When tetragonal NaSc₉N₉ [P4/mmm, #123] is calculated with r2SCAN meta-GGA, the formation enthalpy is -1.99 eV atom⁻¹. We ran r2SCAN meta-GGA on monoclinic CaTbGe₃ [P2₁/m, #11] and found that its ρ is 6.11 g cm⁻³, its energy above the convex hull of competing phases is 50 meV per atom and its total density of states (TDOS) at EF is 0.33 per eV per atom. We ran HSE06 hybrid DFT on monoclinic Ca₃CdO₄ [C2/m, #12] and found that its formation enthalpy is -2.52 eV atom⁻¹. When Hf2Si3Se [Cmcm] is calculated with r²SCAN+rVV10, the ρ is 8.46 g cm⁻³, the energy above the convex hull of competing phases is 1 meV per atom, the cohesive energy is 5.95 eV atom⁻¹ and the total density of states (TDOS) at EF is 0.16 per eV per atom. We ran DFT (PBEsol) on La3Y2Hf5N10 [C2/m] and found that its atomic volume is 13.5 Å³/atom. We ran r²SCAN+rVV10 on AlSeBr7 [Pc] and found that its ρ is 3.66 g cm⁻³, its energy above the convex hull of competing phases is -19 meV per atom and its cohesive energy is 2.51 eV atom⁻¹. When tetragonal KBaZrSbO₆ [P4/nmm, #129] is calculated with r2SCAN meta-GGA, the atomic volume is 13.7 Å³/atom. We ran HSE06 hybrid DFT on orthorhombic Mg₇Co₂O₉ [Cmmm, #65] and found that its total magnetic moment per atom is 0.00 μB/atom. We ran r2SCAN meta-GGA on the (0 1 3) face of orthorhombic Li₈P₂Se [Immm, #71] and found that its surface energy σ is 0.48 J/m2. When triclinic Li₄SrCa₃Al₄N₈ [P1, #1] is calculated with r2SCAN meta-GGA, the ρ is 3.22 g cm⁻³, the energy above the convex hull of competing phases is 20 meV per atom and the cohesive energy is 4.53 eV atom⁻¹. We ran r²SCAN+U on Zn11Fe6Ti6O32 [R3] and found that its ρ is 5.13 g cm⁻³ and its energy above the convex hull of competing phases is 46 meV per atom. When hexagonal BaGa(BO₃)F₂ [P6₃/m, #176] is calculated with r2SCAN meta-GGA, the formation enthalpy is -3.05 eV atom⁻¹. We ran HSE06 hybrid DFT on tetragonal SrCaCuSF₃ [P4/nmm, #129] and found that its theoretical direct gap Eg^dir is 2.82 eV and its theoretical band gap with SOC is 2.80 eV. We ran DFT (PBEsol) on orthorhombic Ca₂Cu₂Ga [Immm, #71] and found that its atomic volume is 20.0 Å³/atom. We ran derived from HSE06, and from the study of a defect (r²SCAN, against HSE06's band edges) on interstitial H in BaSi2O5 [Pnma] and found that its E_form(H⁺) at the H donor level is 2.15 eV. When triclinic Li₁₅CuNi₄(PO₄)₈ [P1, #1] is calculated with r²SCAN+U, the ρ is 2.99 g cm⁻³ and the energy above the convex hull of competing phases is 47 meV per atom. When H at an interstitial site (Hᵢ) in tetragonal FeNi₈Ga₃ [P4/mmm, #123] is calculated with r2SCAN meta-GGA, the binding energy of a single interstitial H atom is 0.35 eV, the relaxation volume Ω_rel of an interstitial hydrogen atom is 1.7 Å^3, the change in total magnetic moment of the cell on adding one H atom is -0.66 μB and the total moment difference M_tot(host) − M_tot(host + one H atom) is 0.66 μB. We ran HSE06 hybrid DFT on orthorhombic Al₁₂O₁₇ [Cmcm, #63] and found that its theoretical direct gap Eg^dir is 3.27 eV. When hexagonal Ti₃Ga₂B₄ [P6̄m2, #187] is calculated with DFT (PBEsol), the bulk modulus is 169 GPa. We ran r2SCAN meta-GGA on Li4BeO3 [Cccm] and found that its formation enthalpy is -2.17 eV atom⁻¹. When Sc6Hf2N7 [P-3m1] is calculated with DFT (PBEsol), the ρ is 6.73 g cm⁻³, the energy above the convex hull of competing phases is 37 meV per atom and the total density of states (TDOS) at EF is 0.20 per eV per atom. When monoclinic BGSe [Pc, #7] is calculated with r²SCAN+rVV10, the self-trapped hole level depth is 1.08 eV and the hole self-trapping energy is 0.31 eV. Experimentally, GaTe0.5Se0.5 (alloy, monoclinic, C2/m) has a band gap of 1.8 eV (nanostructure, photoluminescence). We ran HSE06+D3 on rhombohedral ordered GaTe₀.₅Se₀.₅ [R3m, #160] and found that its theoretical band gap Eg is 1.01 eV. When MoO3 (molybdite, Pnma) is measured, the formation enthalpy is -745.2 kJ/mol (298 K). We ran r2SCAN meta-GGA on MoO3 [P212121] and found that its formation enthalpy is -2.06 eV atom⁻¹.